Computed values

Q: What does DFT (PBE) give for a two-dimensional crystal of Pb2SSe (remark: doubtful)?
A: The mean electron mass is 0.14 electron masses.

Q: What does DFT (PBEsol) give for a two-dimensional crystal of In5GaTe2Se4 (remark: doubtful)?
A: The ionization potential is 5.54 eV.

Q: What does DFT (PBEsol) give for tetragonal calcium copper selenide (CaCuSe2) (space group P4/mmm)?
A: The elastic Debye temperature is 220.5 K.

Task: estimate the DFT (PBE) result for monoclinic bismuth vanadium telluride (BiVTe4) (space group P2/m).
Answer: calculated band gap 0.00 eV

Task: estimate the revTPSS result for cubic RhAl3 intermetallic (space group Pm-3m) (uniaxial strain ε = -2% along [111]).
Answer: calculated band gap 0.00 eV

Task: estimate the HSE06@PBE result for orthorhombic potassium lanthanum zirconium oxide (KLaZr2O6) (space group Amm2).
Answer: calculated band gap 5.25 eV

Q: What does DFT-LDA give for trigonal W2Mo2S7Se (space group P3m1) (biaxial ε∥ = -1%, (0001) plane)?
A: The mean electron mass is 0.56 electron masses.

Task: estimate the rigid-ion Morse (force field) result for cubic barium zirconate (space group Pm-3m) (biaxial ε∥ = -0.75%, (001) plane).
Answer: energy relative to the unstrained cell 2.257 meV/atom and mean in-plane stress, positive in tension -3.327 GPa

Q: What does HSE06 hybrid DFT give for In3Ga2P3As2 (space group Imm2) (+1.5% biaxial strain in the (010) plane)?
A: The calculated band gap is 1.14 eV.

Task: estimate the DFT (PBE) result for tetragonal calcium lead tin oxide (CaPbSn2O6) (space group P4/mmm).
Answer: bulk modulus 147 GPa

Task: estimate the WC result for Fe6PtGe (space group P4/mmm) (-1.6% uniaxial strain along [001]).
Answer: density of states within about 0.2 eV of the Fermi level 0.778 states/eV per atom, spin polarisation near the Fermi level -22.24 % and largest spin moment on one atom 2.589 μB

Task: estimate the DFT (PBEsol) result for TiTaNi2Si4 (space group P2/m) (remark: doubtful: it includes the strain energy of another functional's geometry).
Answer: energy of formation -0.49 eV per atom

Task: estimate the DFT (PBE) result for V6GaSn4 (space group R-3m).
Answer: energy of formation 0.09 eV per atom

Task: estimate the r2SCAN meta-GGA result for hexagonal tungsten molybdenum sulfide (WMoS4) (space group P-6m2) (+2% [11-20] uniaxial strain, lateral dimensions fixed).
Answer: calculated band gap 0.89 eV
In the lab, unstrained WMoS4 (alloy, P63/mmc) shows a band gap of 1.4 eV (photoluminescence at ambient conditions).

Task: estimate the DFT (PBEsol) result for monoclinic barium nickel arsenide (BaNi2As2) (space group C2/m) (biaxial ε∥ = -1.6%, (001) plane).
Answer: longest distance from Ni to its first shell of neighbours 2.382 Å and strain normal to the (001) plane 1.214 %

Task: estimate the DFT (PBEsol) result for rhombohedral manganese hafnium titanium oxide (Mn2HfTiO6) (space group R3) (biaxial ε∥ = -0.5%, (0001) plane).
Answer: largest spin moment on one atom 4.467 μB

Task: estimate the DFT (PBE) result for rhombohedral LAO (space group R-3).
Answer: calculated band gap 4.21 eV
In experiments on LaAlO3 (R-3c), the band gap is 5.6 eV (single crystal, optical measurement).

Q: What does HSE06@PBE give for trigonal In3Ga5Se6S2 (space group P3m1) (biaxial ε∥ = +2%, (0001) plane)?
A: The calculated smallest direct gap is 1.053 eV.

Q: What does rev-vdW-DF2 give for monoclinic AlB5N6 (space group Pm)?
A: The volume is 9.2 Å³ per atom.

Task: estimate the r2SCAN meta-GGA result for trigonal cesium gold sulfide (Cs4Au6S5) (space group P31m) (remark: without LO-TO splitting).
Answer: top optical phonon 350 cm⁻¹

Q: What does r2SCAN meta-GGA give for monoclinic tantalum iridium oxide (TaIrO4) (space group P21/c) (under an applied pressure of 20 GPa)?
A: The volume is 9.7 Å³ per atom.

Q: What does DFT (PBE) give for monoclinic Pd2Ni2GeSi3 (space group Pm) (under +4.5% shear between [010] and [100])?
A: The calculated band gap is 0.00 eV.

Q: What does SevenNet-l3i5 (machine-learned potential) give for MgZnGa4O8 (space group F-43m) (-2.4% biaxial strain in the (110) plane)?
A: The energy relative to the unstrained cell is 11.85 meV/atom and the mean in-plane stress, positive in tension is -7.401 GPa.

Q: What does DFT (PBEsol) give for cubic MgMnBi intermetallic (space group F-43m)?
A: The energy of formation is 0.22 eV per atom.